First-principles data

Mo4Se5Te3 (Pm, monoclinic); DFT (LDA) (remark: doubtful); conduction-band effective mass 0.66 m₀
Ta2ZrN3 (I4/mmm, tetragonal); DFT (r2SCAN); formation energy from the elements -1.28 eV per atom
ZrFe2SrO6 (P4/mmm, tetragonal), under 9 GPa pressure; DFT (r2SCAN); theoretical Eg 0.00 eV
YSc4In2N7 (R3m), -1% biaxial strain in the (11-20) plane; DFT-PBEsol; strain component in the direction normal to (11-20) 0.573 %
AuCs2F4 (I4/mmm, tetragonal), ε_biax = -1.2% in the (001) plane; DFT-PBEsol; theoretical Eg 0.00 eV
Ge3Cl8 (P21/c, monoclinic), uniaxial [010] strain of +0.8%; rev-vdW-DF2; theoretical Eg 1.51 eV
TiZrO4 (Cmmm, orthorhombic), uniaxial [010] strain of +2.25%; SCAN; theoretical smallest direct gap 2.676 eV [experiment: unstrained TiZrO4 (alloy, Pbcn): band gap 3.65 eV (diffuse reflectance at room temperature)]
CuAlO2 (R-3m); MACE-MPA-0 (machine-learned potential); formation energy from the elements -1.90 eV per atom